Ca₁₀H₄O₂₆Ti₉ (Pm, #6) was studied in r2SCAN meta-GGA, where its cell volume per atom equals 11.5 Å³/atom.
AgZn3GaS5 (P1) was studied in HSE06 hybrid DFT, where its cell volume per atom equals 20.7 Å³/atom.
CsGaS₇Zn₅ (Pmn2₁, #31) was studied in r2SCAN+rVV10, where its cell volume per atom equals 21.7 Å³/atom.
Within r2SCAN+rVV10, BaTe (Pm-3m, #221) is found to have a cell volume per atom of 37.3 Å³/atom. In experiments on BaTe (Fm-3m), the volume is 42.62 Å³/atom (diffraction).